* La3Al (Pm-3m, No. 221), compare: structure: RPBE V_RPBE 32.10 Å3/atom, formation energy computed using the RPBE functional -0.172 eV/atom
* pyrite-type RhTe2, compare: structure: RPBE V_RPBE 23.72 Å3/atom, formation energy computed using the RPBE functional -0.336 eV/atom [experiment: volume 22.27 Å³/atom (diffraction)]